Computed values

## GaVC2 (R3m)
MACE-MPA-0 (machine-learned potential) results
incompressibility: 163 GPa

## Sc2AlN3 (C2/m), (100) surface, 9.2 Å film
PBE results
theoretical smallest direct gap: 1.124 eV

## ordered GaP0.8Sb0.2 (100) surface (Imm2), 4.0 Å film
PBE results
mean nearest-neighbour distance: 2.347 angstrom
slab thickness d between the centres of the outermost atoms: 3.510 angstrom
shortest interatomic distance: 2.309 angstrom

## InGaAlBP4 (Cm)
PET-MAD-S 1.6+D3(BJ) (machine-learned potential) results
cell volume per atom: 18.9 Å^3/atom

## V2ZnAl (110) surface (P4/mmm), 9.1 Å film
PW91 results
remark: doubtful: it includes the strain energy of another functional's geometry
surface energy γ: 1.78 J/m2

## TaNbW3 (110) surface (I4mm), 9.1 Å film
PBEsol results
remark: doubtful: it includes the strain energy of another functional's geometry
surface energy γ: 3.22 J/m2

## TlGaS2 (P3m1), free-standing 2D crystal, 2 layers
LDA results
remark: doubtful
valence band maximum below the vacuum level: 6.73 eV

## ordered Nb3Al0.5Ga0.5 (Pm-3)
r2SCAN results
DOS within ~0.4 eV of EF: 1.166 states/eV per atom

## MgZn3O4 (P3m1), Al substituting for Zn (site 3 of 6), 5.56% Al
PBE results
a-axis lattice constant: 3.292 angstrom
c: 21.04 angstrom
average bond length at the dopant site (4 nearest neighbors): 1.812 angstrom
relative change in volume per atom: -0.032 %

## TiPdSi2 (P21/m)
PBEsol results
cell volume per atom: 14.7 Å^3/atom

## Ag2TaNbO6 (R-3), neutral antisite Ta on the Nb sublattice, 40-atom cell
PBEsol results
theoretical widest band gap in the vicinity of the Fermi level: 1.417 eV
theoretical energy of the lowest unoccupied state relative to the highest occupied state: 1.417 eV

## BiSbSe3 (R3m)
HSEsol results
theoretical Eg: 0.48 eV

## MnFeCoNi (Pmm2)
PBEsol results
cell volume per atom: 10.3 Å^3/atom

## chernovite (YAsO4), neutral Y interstitial, 36-atom cell
HSE06 results
theoretical energy of the lowest unoccupied state relative to the highest occupied state: 1.095 eV
total magnetic moment per cell: 0.998 Bohr magnetons
maximum atom-resolved spin moment: 0.146 Bohr magnetons

## L10 PdPt (101) surface, 4.6 Å film
PBE results
vacuum work function: 5.43 eV

## In2AlN2As (Cm)
r2SCAN results
avg. distance from As to its 4 NNs: 2.437 angstrom

## TlAg3Se2 (C2/m)
PBE results
enthalpy of formation: -0.17 eV per atom
measured: TlAg3Se2 (phase not stated): formation enthalpy -113.5 kJ/mol (298 K, EMF)

## CuCdHfSnO6 (R3)
PBE results
remark: doubtful: a missing or small moment may come from starting with too little spin, or none
DOS within ~0.4 eV of EF: 0.394 states/eV per atom
maximum atom-resolved spin moment: 0.000 Bohr magnetons

## TaTi2C3 (010) surface (Immm), 8.8 Å film
PBE results
surface energy γ: 1.57 J/m2

## ordered AgI0.5Br0.5 (100) surface (P4/nmm), 6.4 Å film
PBE results
valence band maximum below the vacuum level: 5.33 eV

## PdAuAg6 (P4/mmm), neutral antisite Pd on the Au sublattice, 32-atom cell, from the pure elements
r2SCAN results
energy of formation: -0.07 eV

## ordered NbAs0.5P0.5 (010) surface (Imm2), 3.4 Å film
PBE+rVV10L results
electron affinity: 4.83 eV

## Lu2Sc3N5 (Immm)
PET-OMAD-S+D3(BJ) (machine-learned potential) results
cell volume per atom: 11.5 Å^3/atom

## InGaPSb (Pm), Pb substituting for In (site 1 of 2), 1 in 8
PBE+D3(BJ) results
remark: doubtful: it includes the strain energy of another functional's geometry
substitution energy: 0.93 eV

## TaNbC (11-20) surface (P3m1), 4.7 Å film
PBEsol results
vacuum work function: 3.60 eV

## NaCl-type KBr
PBEsol results
a-axis lattice constant: 6.550 angstrom
theoretical density: 2.812 g/cm³
mean nearest-neighbour distance: 3.275 angstrom
avg. distance from Br to its 6 NNs: 3.275 angstrom
measured: a = 6.59 Å (rock salt, single crystal, X-ray diffraction), density 2.75 g/cm³ (cubic, specific gravity)

## MgTiO3 (C2/m)
rigid-ion Morse (force field) results
G_VRH: 37.51 GPa
Young's modulus E in the Hill approximation: 103.2 GPa
Poisson's ratio νH in the Hill approximation: 0.376
isotropic aggregate VP: 7.340 km s⁻¹
transverse acoustic velocity vT in polycrystalline form: 3.275 km s⁻¹
θD^el: 488.6 K
measured: MgTiO3 (R-3): Debye temperature 687 K (from elastic constants, from the density and sound velocities measured by Liebermann); MgTiO3 (ilmenite structure, R-3): longitudinal speed of sound 8.38 km/s (polycrystal), transverse speed of sound 4.49 km/s (polycrystal)

## tetragonal BaWO4, Sr-on-Ba substitution, 1 in 4
PBE results
substitution energy: 0.07 eV

## Be6TeSe5 (Cm)
PBE results
harmonic average of the effective mass of holes over crystal directions: 0.358 m_e
excess enthalpy over a mechanical mixture of F-43m BeSe and F-43m BeTe: 18.37 meV/atom

## MoSSe (P-6m2), neutral antisite Mo on the S sublattice, 24-atom cell
rev-vdW-DF2 results
total magnetic moment per cell: 2 Bohr magnetons
maximum atom-resolved spin moment: 1.660 Bohr magnetons

## Sc5InN6 (100) surface (C2/m), 14.3 Å film
PBE results
remark: doubtful: it includes the strain energy of another functional's geometry
surface energy γ: 2.65 J/m2

## Be3ZnS2Te2 (R3m)
r2SCAN results
θD^el: 388.9 K